Computed values

formula & symmetry & case & method & remark & result & measured \\
\hline
Ge5 Se7 & C2/m, monoclinic & +1% [100] uniaxial strain & DFT-PBEsol & - & V/N 22.1 Å^3/atom & - \\
ordered SrNiSn$_{0.5}$Si$_{1.5}$ & Cm, monoclinic & -0.75% [100] uniaxial strain & DFT-HSE06 & - & density of states N(E) averaged over approximately E$_{F}$ ± 0.4 eV 0.317 states/eV per atom; strain-induced change in total energy 0.384 meV per atom; tension-positive uniaxial stress -0.831 GPa & - \\
C$_{7}$H$_{10}$NO$_{5}$P & P$\bar{1}$, triclinic & - & r2SCAN+D3(BJ)-ATM & doubtful & harmonic mean of the directional hole effective masses 2.783 m_0 & - \\
C24 F16 N2 & P2$_{1}$/c, monoclinic & - & r2SCAN+D3(BJ) & - & crystallographic density D$_{x}$ 2.090 g/cm3; average distance from each atom to its closest neighbor 1.335 Å; cell length a 17.16 Å; lattice parameter b 6.994 Å; lattice constant c 8.217 Å; lattice angle β of the conventional cell 92.32 ° & - \\
NaZr2Cl6 & P-31m & - & DFT (LDA) & - & density of states N(E) averaged over approximately E$_{F}$ ± 0.2 eV 0.950 states/eV per atom & - \\
lead carbonate & R32, rhombohedral & - & DFT-r2SCAN & - & V/N 14.9 Å^3/atom & PbCO3 (Pnma): volume = 13.54 Å³/atom (diffraction) \\
ordered NiZr$_{0.5}$Ti$_{0.5}$ & C2/m, monoclinic & at a pressure of 7.5 GPa & DFT-r2SCAN & - & cell length a 9.558 Å; lattice parameter b 3.059 Å; lattice constant c 7.893 Å; crystallographic density D$_{x}$ 7.381 g/cm3; average distance from each atom to its closest neighbor 2.501 Å; d$_{min}$(Zr–first shell) 2.570 Å & - \\
C6 N6 Pt1 Rb2 & P$\bar{3}$1m, trigonal & same cell size and shape as K$_{2}$PtC$_{6}$N$_{6}$ & DFT-PBEsol & - & m$_{e}$* 4.71 m_0 & - \\
Au1 La1 S2 & Pc, monoclinic & - & DFT-r2SCAN & - & V/N 28.4 Å^3/atom & - \\
F6 Mn1 Sr1 & P312, trigonal & same cell size and shape as CaMnF$_{6}$ & DFT-PBEsol & - & net spin moment 0.38 μB per atom & - \\
beta-acetonitrile (C$_{2}$H$_{3}$N) & - & at a pressure of 1 GPa & MN15-L & - & m$_{e}$* 1.04 m_0 & - \\
Fe4 Ni1 Ti5 & P4/mmm, tetragonal & - & DFT-PBEsol & without LO-TO splitting & highest optical phonon frequency at Γ 376 cm-1 & - \\
Hf3Co4Ga & P4/mmm & - & mBEEF & - & calculated VBM–CBM gap 0.00 eV & - \\
Fe3 Ni7 & C2/m, monoclinic & +3% equibiaxial strain in (001) & DFT-r2SCAN & - & d$_{max}$ from Fe to its first coordination shell 2.700 Å; lattice strain Δd/d$_{0}$ of the (001) planes -2.165 % & - \\
Sn2HfGeO6 & R3 & - & DFT-HSE06 & doubtful: it includes the strain energy of another functional's geometry & E$_{f}$ -2.09 eV/atom & - \\
Mn5 Os1 & Amm2, orthorhombic & - & MACE-MPA-0 (machine-learned potential) & without LO-TO splitting & highest optical phonon frequency at Γ 235 cm-1 & - \\